r2SCAN+SOC predicts that PbSc [Cmcm, orthorhombic] has an average DOS within approximately ±0.2 eV of the Fermi level of 0.571 states/eV per atom and an average Fermi velocity of 4.339 10⁵ m/s.
PET-OMat-S (machine-learned potential) gives MoCoRh5Ge [Pmmm] an average volume per atom of 14 Å3/atom.
HSE12 gives HgIn₄SSb₄ [R3m, rhombohedral] (under uniaxial strain of -1% in the [11̄00] direction) an average volume per atom of 33 Å3/atom.
G0W0+BSE predicts that CdTiTeO6 [P312] has an Eb (lowest direct exciton) of 0.835 eV, an optical gap (lowest bright exciton) of 3.849 eV and a RI at 589 nm (incl. excitons) of 2.123.
DFT-LDA predicts that HfNi₅ [Cmmm, orthorhombic] (biaxially strained by -1.5% in the (100) plane) (remark: doubtful: the average over energy may be far from the value at the Fermi level itself, and can even change the other way) has an average DOS within approximately ±0.2 eV of the Fermi level of 1.001 states/eV per atom.
DFT (PBEsol) gives Cu₂HfMn₂Zn [Imm2, orthorhombic] a calculated band-gap energy of 0.0 eV.
DFT (PBEsol) gives CsF₆RbTe [P3, trigonal] (biaxially strained by -1% in the (0001) plane) an average volume per atom of 19 Å3/atom.
DFT (PBEsol) predicts that Al3PAs2 [P63mc] has an orientationally averaged effective hole mass (harmonic average) of 0.320 m_e, a VRH shear modulus G of 40.10 GPa, an E_Hill of 102.5 GPa, an elastic modulus C11 of 136.1 GPa and an elastic modulus C12 of 53.79 GPa.
SevenNet-0 (machine-learned potential) predicts that As₂Ca₃P [P6̄2m, hexagonal] ([0001] axis strained by +1.5%, remaining dimensions unchanged) (remark: without LO-TO splitting) has a highest phonon wavenumber at q = 0 (without LO–TO splitting) of 379 cm⁻¹.
MS2 gives Cu3Au-type HfIr₃ an average volume per atom of 15 Å3/atom. In the lab, HfIr3 (Pm-3m) shows a volume of 15.13 Å³/atom (diffraction).
HSE12s gives NV₆ [P3̄1m, trigonal] (with the lattice vectors of Ti₆N) a calculated band-gap energy of 0.0 eV.
DFT (PBEsol) gives O₈SnSrV₂ [P3̄m1, trigonal] (biaxially strained by -1.5% in the (112̄0) plane) a calculated lowest direct bandgap of 3.377 eV.